First-principles data

At the PBEsol level, monoclinic Rb2H2SSe (#6) (remark: without LO-TO splitting) shows a highest Γ-point phonon frequency of 2559 cm-1.
According to PBEsol, cubic Ta2CrCo (#225) has a V/N of 14.1 A^3/atom.
According to GAM, rhombohedral ordered Sc0.5Al0.5N (#166) (P = 2.5 GPa) has a lowest optical-branch frequency at the BZ center (negative for an imaginary mode) of 185.0 cm-1.
According to r²SCAN+SOC, rhombohedral LiScAlBiO6 (#146) has a calculated lowest direct bandgap of 1.858 eV.
At the LMBJ level, wurtzite BeO (#186) (shear strain of +1.8% between the [11-20] and [0001] directions) shows a calculated Eg of 9.77 eV. Experiment gives unstrained BeO (wurtzite, P63mc) a band gap of 10.6 eV.
At the PBEsol level, orthorhombic ScTaO4 (#30) shows a harmonic mean of the directional hole effective masses of 2.479 m_e, an arithmetic mean of the Voigt and Reuss shear moduli of 74.53 GPa, an aggregate Young's modulus Y (VRH) of 196.6 GPa, a Poisson's ratio (Hill) of 0.319 and a polycrystalline longitudinal sound velocity of 6.353 km/s.
According to PET-MAD-S 1.6 (machine-learned potential), orthorhombic SrAu2CuGe (#44) has a formation energy from the elements of -0.44 eV atom⁻¹.
According to GW (G₀W₀@PBE), trigonal SrGe2S3 (#164) has a calculated lowest direct bandgap of 1.434 eV.
At the MGGAC level, ZrSe2 (C2/m) shows a calculated lowest direct bandgap of 1.210 eV. When ZrSe2 (P-3m1) is measured, the smallest direct gap is 1.61 eV.
At the HSE06 level, rhombohedral LaPtAuIn (#160) shows an average DOS within approximately ±0.2 eV of the Fermi level of 0.479 states/eV per atom and a Fermi-surface average of vF of 6.650 10⁵ m/s.
At the SevenNet-l3i5 (machine-learned potential) level, cubic PtPd6Au (#225) (remark: without LO-TO splitting) shows a highest Γ-point phonon frequency of 185 cm-1.
According to r²SCAN, cubic AgSeF6 (#225) (constrained to the AgTeF6 lattice) has an average DOS within approximately ±0.2 eV of the Fermi level of 0.215 states/eV per atom.